Calculated properties

| crystal | space group | case | method | mean atomic volume [Å3/atom] | observed |
|---|---|---|---|---|---|
| Ni6Mn3Se4S4 | #160 | no spin | PBE | 15.4 | - |
| Sr2Mn2RhSb4 | #99 | - | r²SCAN | 25.9 | - |
| Ba3Pb3V4O16 | #1 | - | r²SCAN | 15.5 | - |
| TiMo2C2 | #60 | - | PBEsol | 11.4 | - |
| AgTe3 | #14 | - | r²SCAN | 34.0 | AgTe3 (R3m): volume 28.44 Å³/atom (diffraction) |
| Mn2Ga | P4/nmm | - | r²SCAN | 15.4 | - |
| Cd2P3I | #15 | - | r2SCAN+D4 | 23.9 | Cd2P3I (Cc): volume 23.74 Å³/atom (diffraction) |
| FeS | #186 | - | r²SCAN | 14.8 | FeS (P-62c): volume 15.09 Å³/atom (diffraction) |